First-principles data

Q: What does WC give for Mn2Ca3N4 (space group C2/m, monoclinic) (spins alternating (010) planes)?
A: The magnetization M is 0.00 μ_B/atom.

Task: estimate the optB88-vdW result for manganese disulfide (space group P63mc, hexagonal) (-2.4% biaxial strain in the (0001) plane).
Answer: magnetization M 0.89 μ_B/atom

Q: What does r2SCAN-L give for InCuCoCr (space group P4/nmm, tetragonal)?
A: The magnetization M is 0.94 μ_B/atom.

Q: What does MGGAC give for InCo4U (space group F-43m, cubic) (remark: doubtful)?
A: The magnetization M is 0.39 μ_B/atom.

Q: What does DFT (r2SCAN) give for Ni2Pt2Co3Mn (space group P-4m2, tetragonal) (at 4 GPa)?
A: The magnetization M is 1.43 μ_B/atom.

Q: What does vdW-DF give for C4H12Cl2CoN20 (space group P4nc, tetragonal) (at 4 GPa)?
A: The magnetization M is 0.03 μ_B/atom.

Q: What does PBEsol+U give for ZnCoO2 (space group Pmmm)?
A: The magnetization M is 0.00 μ_B/atom.

Task: estimate the BLYP result for PtCoLaSi2 (space group P4/nmm, tetragonal) (on the lattice of LaIrPtSi2).
Answer: magnetization M 0.09 μ_B/atom

Task: estimate the TM result for Tl3Pu (space group Pm-3m, cubic) (+4.5% biaxial strain in the (111) plane, other dimensions held).
Answer: magnetization M 0.00 μ_B/atom

Task: estimate the DFT (r2SCAN) result for PtCo5Mn2 (space group P4mm, tetragonal).
Answer: magnetization M 2.07 μ_B/atom

Q: What does vdW-DF2 give for NiCo (space group R-3m, rhombohedral) (at 9 GPa)?
A: The magnetization M is 1.12 μ_B/atom.
In the lab, NiCo (alloy, Fm-3m) at ambient pressure shows a saturation moment per atom of 1.235 μB (magnetic induction).

Task: estimate the optPBE-vdW result for Ni5Pt3 (space group I-4m2).
Answer: magnetization M 0.54 μ_B/atom

Q: What does hybrid DFT (HSE06) give for OsSrF6 (space group R-3, rhombohedral)?
A: The magnetization M is 0.25 μ_B/atom.

Q: What does DFT (LDA) give for PbCoSc2 (space group P4/mmm, tetragonal) (remark: doubtful)?
A: The magnetization M is 0.00 μ_B/atom.

Q: What does WC give for cubic perovskite SrFeO3 (space group Pm-3m)?
A: The magnetization M is 0.68 μ_B/atom.
In experiments on SrFeO3 (Pm-3m), the saturation moment per atom is 0.7 μB (in a saturating field, 4 K, pulsed-field magnetization along [111]).

Q: What does hybrid DFT (HSE06) give for PbNiTi (space group F-43m, cubic) (on the lattice of TiPtPb)?
A: The magnetization M is 0.00 μ_B/atom.

Q: What does DFT-PBEsol give for VNb3As4Te4 (space group C2, monoclinic) (at 8 GPa)?
A: The magnetization M is 0.00 μ_B/atom.

Task: estimate the DFT (r2SCAN) result for MnRu2Al3 (space group P4/mmm).
Answer: magnetization M 0.59 μ_B/atom

Task: estimate the SOGGA result for L10 PtCo (spins 120° spiral).
Answer: magnetization M 0.00 μ_B/atom
In the lab, PtCo (P4/mmm) shows a net moment of 1.2 μB/atom.

Task: estimate the PBEsol+SOC result for FeYB (space group P4/nmm, tetragonal) (+3% biaxial strain in the (001) plane).
Answer: magnetization M 0.01 μ_B/atom

Q: What does DFT-PBEsol give for UCuSn (space group P63/mmc)?
A: The magnetization M is 0.84 μ_B/atom.

Q: What does DFT (LDA) give for ErOCl (space group P4/nmm, tetragonal)?
A: The magnetization M is 1.00 μ_B/atom.

Q: What does DFT (r2SCAN) give for iridium tetrafluoride (space group Fdd2, orthorhombic) (at 2.5 GPa)?
A: The magnetization M is 0.20 μ_B/atom.

Q: What does OFR2 give for Co5Zr (space group F-43m, cubic) (-3.6% uniaxial strain along [111])?
A: The magnetization M is 1.10 μ_B/atom.